Calculated properties

| Crystal | Symmetry | Functional | Average volume per atom [Å³ per atom] | experiment |
|---|---|---|---|---|
| lead telluride (PbTe) | #221 | HSE06 | 31.3 | PbTe (Fm-3m): volume 33.36 Å³/atom (120 K, diffraction) |
| AgAu5 | #189 | AM05 | 17.2 | - |